Simulation summary

compound; space group; system; measured; functional; remark; result
orthorhombic Sc4 Se3 Ti1; Cmmm, no. 65; -; -; MS2; "not the ground state; doubtful: it includes the strain energy of another functional's geometry"; formation energy -0.96 eV per atom
monoclinic Ni1 Pt1 Ru4; Cm, no. 8; Cm order with 50% unlike pairs; -; r2SCAN; -; "density of electronic states g(E) within roughly 0.4 eV on either side of the Fermi level 1.142 states/eV per atom; energy per atom referenced to the Amm2 atomic arrangement 2.281 meV/atom"
tetragonal W2B (tungsten hemiboride); I4/mcm, no. 140; -0.75% uniaxial strain along [001]; unstrained W2B (I4/mcm): volume = 12.26 Å³/atom (diffraction); r2SCAN; -; atomic volume 12.2 Å³ per atom
Ti5WRu4; P4/mmm; -; -; r2SCAN; -; formation energy -0.67 eV per atom
MgSnAs2O8; C2/m; on the lattice of MgSnP2O8; -; SCAN; -; calculated bandgap energy 2.72 eV
trigonal ordered Mg0.125Hg0.875S0.5Se0.5; P3m1, no. 156; +2.4% biaxial strain in the (11-20) plane; -; r2SCAN; -; "a 4.313 Å; c 28.59 Å; mass per unit volume 6.933 g cm⁻³; mean nearest-neighbour (NN) spacing 2.608 Å; minimum distance from Se to its nearest neighbors 2.622 Å; distance from selenium to the furthest atom in its first coordination sphere 2.718 Å"
orthorhombic Ag2 Ba1 Pd1; Cmcm, no. 63; +0.8% biaxial strain in the (100) plane; -; r2SCAN; -; "a 4.498 Å; length of lattice vector b 11.13 Å; c 8.048 Å; mass per unit volume 7.574 g cm⁻³; mean nearest-neighbour (NN) spacing 2.843 Å; minimum distance from Pd to its nearest neighbors 2.756 Å"
monoclinic Ag3 Cs2 K1 O6; C2/m, no. 12; -; -; r2SCAN; doubtful; directionally averaged hole effective mass (harmonic mean) 2.024 m_0
PtF2; P42/mnm; -; -; mTASK; doubtful: a missing or small moment may come from starting with too little spin, or none; density of electronic states g(E) within roughly 0.2 eV on either side of the Fermi level 0.730 states/eV per atom
tetragonal ordered Cd0.25Hg0.75Te; I-42m, no. 121; -; -; HSE06; -; formation energy -0.35 eV per atom
rhombohedral Ca1 Sb1 Se3; R-3, no. 148; -; -; rev-vdW-DF2; -; formation energy -0.77 eV per atom
rhombohedral Br1 Cl2 Rb1; R-3m, no. 166; -2% biaxial strain in the (0001) plane; -; evGW@r2SCAN; -; calculated bandgap energy 6.06 eV
hexagonal Na1 Sb1 Sn1; P63mc, no. 186; -; -; PET-OMAD-S (machine-learned potential); -; atomic volume 31.0 Å³ per atom
orthorhombic Ba5 Mg1; Cmmm, no. 65; -; -; PBEsol; without LO-TO splitting; highest-frequency Γ mode without LO–TO splitting 134 cm^-1
Cd2Zn5Se7; R3m; -; -; MACE-MPA-0 (machine-learned potential); without LO-TO splitting; highest-frequency Γ mode without LO–TO splitting 223 cm^-1
orthorhombic Ca2 In1 La1 S4; Imma, no. 74; Imma order with 62% unlike pairs; -; PET-OMat-S+D3(BJ) (machine-learned potential); -; "VRH shear modulus G 25.51 GPa; Young's modulus (Voigt–Reuss–Hill average) 65.65 GPa; frequency of the highest optical mode at Γ in the computed cell 282.6 cm^-1; energy per atom referenced to the P2/m atomic arrangement 5.390 meV/atom; Hill-averaged Poisson ratio 0.287; aggregate compressional wave velocity V_P 4.673 km/s"
ZrNbVN3; Imm2; -1.6% biaxial strain in the (001) plane; -; MACE-MPA-0 (machine-learned potential); -; atomic volume 10.6 Å³ per atom
zinc orthosilicate-V; -; -; -; r2SCAN; -; distance from silicon to the furthest atom in its first coordination sphere 1.699 Å
SnPt3Te8; P2/m; -; -; PBEsol; doubtful: it relaxed to a cell whose proportions differ from the given one's by over 8%; density of electronic states g(E) within roughly 0.4 eV on either side of the Fermi level 0.387 states/eV per atom
orthorhombic As2 B1 In3 Sb2; Pmm2, no. 25; -; -; PBEsol; -; "mass per unit volume 5.774 g cm⁻³; mean nearest-neighbour (NN) spacing 2.544 Å; a 4.158 Å; length of lattice vector b 4.190 Å; c 12.36 Å; average of the 4 shortest interatomic distances from the B site 2.355 Å"
CsNaI2O6; Pm; -; -; MACE-MPA-0+D3(BJ) (machine-learned potential); -; "VRH shear modulus G 12.37 GPa; Young's modulus (Voigt–Reuss–Hill average) 29.93 GPa; Hill-averaged Poisson ratio 0.209; aggregate compressional wave velocity V_P 2.791 km/s; speed of sound (shear waves, polycrystal) 1.692 km/s; θ_D from elastic constants 207.1 K"
orthorhombic ordered ZnGa0.5Al0.5; Pmma, no. 51; -; -; MS-PBEl; -; density of electronic states g(E) within roughly 0.2 eV on either side of the Fermi level 0.288 states/eV per atom
orthorhombic Ca2 O3 S3 Ti2; Fmm2, no. 42; -; -; PBEsol; -; m_e* 0.39 m_0
trigonal Cr2 N4 V1 W1; P3m1, no. 156; -; -; PET-OMat-S (machine-learned potential); -; B_0 241 GPa